How well do first-principles methods describe CsFe2S3 (Cmcm)?

Volume. Calculations give 26.18 Å³/atom with r2SCAN and 24.8 Å³/atom with r2SCAN+rVV10. In the lab it is 25.18 Å³/atom (diffraction).